Calculations on D8₈ Mn5Si3 with OFR2 yield a spin moment of Mn of 2.83 μB. Experiment gives it an ordered moment of 2.3 μB (for Mn, the largest of the sites' moments).
With revPBE, we obtain for calcite-type CdCO3 a bulk modulus of 79 GPa. Experiment gives it a bulk modulus of 98 GPa (powder, 295 K, X-ray P-V data to 7.3 GPa).